Calculated properties

1. M'-YTaO$_4$ (P2/c), N-for-O substitution (3-fold site), dopant: N, 12.5%: PBE0 (remark: doubtful) computed largest energy gap near the Fermi level 3.030 eV; vs expt.: YTaO4 (P2/c): optical gap = 5.1 eV (at an unstated temperature, from absorption and luminescence, on a powder)
2. monoclinic CaZrCo$_4$Si$_4$(010) slab (C2/m), 7.6 Å thick film: PBEsol density of states within about 0.2 eV of the Fermi energy 0.690 states/eV per atom
3. orthorhombic TiGeSi (Fdd2): vdW-DF-cx density of states within about 0.2 eV of the Fermi energy 0.362 states/eV per atom
4. monoclinic LiAg$_2$Br$_3$ (P2/m), Mg-for-Ag substitution (site 2 of 3), sublattice concentration 1/8: PBEsol computed largest energy gap near the Fermi level 0.682 eV, computed HOMO-LUMO energy gap ΔE$_{HL}$ 0.000 eV
5. Pb3Se2Te (Immm), (001) surface, 19.8 Å film: HSE06@PBE electron affinity χ 4.0 eV
6. PtBiTe (P213), neutral Te-on-Bi antisite, 24-atom cell: r²SCAN density of states within about 0.4 eV of the Fermi energy 0.463 states/eV per atom
7. rhombohedral MgPbSeTe (R3m): r²SCAN cell parameter a 4.243 angstrom, c 21.32 angstrom, ρ 6.563 g/cm³, mean NN distance 2.937 angstrom, minimum atomic pair distance r$_{min}$ 2.777 angstrom
8. orthorhombic In$_2$Ga$_2$AsN$_3$ (Fmm2): revPBE (remark: doubtful: it includes the strain energy of another functional's geometry) ΔE$_{mix}$ vs. P$\bar{4}$m2 InGaAs$_2$ and P$\bar{4}$m2 InGaN$_2$ 162.6 meV/atom
9. tetragonal SrPbTi$_2$O$_6$ (P4mm), Ta-for-Ti substitution, dopant: Ta, 25%: HSE06 (remark: doubtful) total magnetization of the cell 0.250 μB, maximum local spin moment 0.080 μB
10. hexagonal VGe$_2$(0001) slab (P6$_2$22), 6.6 Å thick film: PBEsol total magnetic moment per atom 0.3 μB per atom
11. trigonal Pt$_3$Se$_4$Te$_2$ (P3m1): PBE+D3(BJ) cell parameter a 3.875 angstrom, c 14.55 angstrom, ρ 10.15 g/cm³, mean NN distance 2.581 angstrom, mean spacing of neighbouring layers 14.55 angstrom
12. PbSb2O6-type SrSb$_2$O$_6$(10$\bar{1}$1) slab (P$\bar{3}$1m), 3.5 Å thick film: HSE06@PBE computed smallest direct gap 3.738 eV